DFT results

With rVV10, we obtain for Na2H6PtO6 (#147) a formation energy from the elements of -1.20 eV/atom.
With r2SCAN meta-GGA, we obtain for Ti3HfCN3 (Amm2) a lattice parameter a of 3.076 Å, a b lattice parameter of 8.674 Å and a length of lattice vector c of 6.146 Å.
With r2SCAN+rVV10, we obtain for the (100) surface of FePd3Cu (Cmcm) (3.9 Å film) a magnetization M of 0.92 μB/atom.
With DFT-LDA, we obtain for BNbO4 (#216) (remark: doubtful) a directionally averaged hole effective mass (harmonic mean) of 1.920 mₑ.
Calculations on the (110) surface of Mg2GeSiN4 (Pmn21) (8.4 Å film) with OFR2 (remark: doubtful: it includes the strain energy of another functional's geometry) yield a surface energy of 1.72 J/m².
Calculations on a CsO3Br(11-20) slab (#160) (16.1 Å thin film) with DFT (PBEsol) yield a calculated bandgap of 4.10 eV.
With DFT (PBEsol), we obtain for the neutral V_Si defect in Sc3NiGa3Si2 (scandium nickel gallium silicide) (#157) (simulation box of 27 atoms) a DOS near EF (about ±0.4 eV) of 0.440 states/eV per atom.
Calculations on a (1 0 0) slab of Mg3MnO4 (magnesium manganese oxide) (#139) (6.4 Å thin film) with PBEsol+DMFT (remark: not the ground state) yield a largest local d moment surviving at long times in the paramagnet of 4.844 μ_B and a maximum equal-time d-shell moment of 4.859 μ_B.
With r2SCAN-L, we obtain for the Mn_V defect (next to 1 Al, 7 Cr and 6 V) in V-Cr-Al compound V6Cr5Al (#12) (substituted fraction x = 1/12) a DOS near EF (about ±0.4 eV) of 0.857 states/eV per atom.
With HSE12s, we obtain for the neutral V_Ge defect in LaNi2GeN (#15) (simulation box of 30 atoms) a DOS near EF (about ±0.4 eV) of 0.374 states/eV per atom.
With DFT (PBEsol), we obtain for Cs2MgSn (Cmcm) an elastic Debye temperature θD of 111.9 K.
With DFT-LDA, we obtain for the As_P defect in InAl3N3P (#156) (substituted fraction x = 1/4) a DOS near EF (about ±0.4 eV) of 0.081 states/eV per atom.
With r2SCAN meta-GGA, we obtain for the Mg-Rh-Al compound MgRh2Al (#123) a DOS near EF (about ±0.2 eV) of 0.268 states/eV per atom and a mean Fermi speed of 7.782 10⁵ m/s.
With AM05, we obtain for an In4GaAs4Sb(1 0 0) slab (#44) (8.6 Å thin film) (remark: doubtful: it includes the strain energy of another functional's geometry) a surface energy of 0.46 J/m².
Calculations on a (1 1 0) slab of Pt-Ni-Al compound Pt2Ni3Al5 (#123) (8.3 Å thin film) with optPBE-vdW (remark: doubtful: it includes the strain energy of another functional's geometry) yield a surface energy of 1.30 J/m².
Calculations on the (100) surface of Mo2Co3Si4 (Imm2) (7.7 Å film) with DFT (PBEsol) yield a calculated bandgap of 0.00 eV.
Calculations on Sn substituting for Hf (site 2 of 3) in Hf3TiS8 (P2) (1 in 6) with MS0 (remark: doubtful: it includes the strain energy of another functional's geometry) yield a substitution energy E_sub of 4.01 eV.
Calculations on the Fe_Mn defect in Zr-Ti-Mn compound ZrTi3Mn2 (#123) (substituted fraction x = 1/8) with r2SCAN meta-GGA yield a DOS near EF (about ±0.4 eV) of 0.974 states/eV per atom.
Calculations on a (0 0 1) slab of HfO2 (hafnium(IV) oxide) (#12) (8.1 Å thin film) with r2SCAN meta-GGA yield a surface energy of 1.52 J/m².
Calculations on the Sb_Sn defect (next to 4 S and 2 Se) in HfSnS2Se2 (#12) (substituted fraction x = 1/4) with DFT-LDA (remark: doubtful) yield a net spin magnetic moment per cell of 0.470 μ_B and a maximum spin magnetic moment on a single atom of 0.072 μ_B.
Calculations on the (11-20) surface of Cd2Hg2SSe3 (P3m1) (10.7 Å film) with HSE06 hybrid DFT yield an ionization potential of 6.11 eV.
With HSE06 hybrid DFT, we obtain for the neutral Cu_i defect in InGa6Sb7 (indium gallium antimonide) (#160) (simulation box of 42 atoms) a calculated maximum bandgap in the neighbourhood of the Fermi energy of 0.372 eV and a calculated energy gap between occupied and unoccupied states of 0.000 eV.
With HSE06 hybrid DFT, we obtain for the Si_Ti defect in delta′-dititanium nitride (x_Si = 5%) a DOS near EF (about ±0.4 eV) of 0.312 states/eV per atom.
With r2SCAN meta-GGA, we obtain for CuO2Br (#166) (remark: doubtful: it includes the strain energy of another functional's geometry) a formation energy from the elements of -0.29 eV/atom.
Calculations on Cu substituting for In in L12 Pt3In (Pm-3m) (1 in 8) with r2SCAN meta-GGA yield a DOS near EF (about ±0.4 eV) of 0.740 states/eV per atom.
With HISS+SOC, we obtain for the (110) surface of Ba2CdTeO6 (Fm-3m) (8.8 Å film) a calculated direct band gap of 3.294 eV. When bulk Ba2CdTeO6 (I4/m) is measured, the band gap is 3.3 eV (powder, diffuse reflectance).
With HSE06 hybrid DFT, we obtain for a (1 1 0) slab of Ba-Ag compound Ba2Ag (#139) (11.5 Å thin film) a calculated bandgap of 0.00 eV.
With r2SCAN meta-GGA, we obtain for the Rh-Ga-Al compound Rh3Ga2Al2 (#166) a lattice parameter a of 4.183 Å, a length of lattice vector c of 20.35 Å, a ρ_calc of 8.111 g cm⁻³, a mean distance to the closest neighbouring atom of 2.528 Å and a shortest interatomic contact of 2.517 Å.
With DFT (PBEsol), we obtain for the Gd-Ni-Al compound GdNiAl (#189) a lattice parameter a of 6.828 Å and a length of lattice vector c of 3.958 Å. When it is measured, a = 7.013, c = 3.914 Å (polycrystal, powder X-ray diffraction).
Calculations on a (1 0 0) slab of Nb-W-Mo compound NbWMo3 (#107) (9.5 Å thin film) with HSE06 hybrid DFT yield a work function Φ of 3.89 eV.
Calculations on Pb4HgSe5 (C2/m) with r2SCAN meta-GGA yield a formation energy from the elements of -0.55 eV/atom.
Calculations on a (1 1 0) slab of Zr-Ag-In compound ZrAg2In (#99) (9.0 Å thin film) with r2SCAN meta-GGA yield a DOS near EF (about ±0.2 eV) of 0.773 states/eV per atom.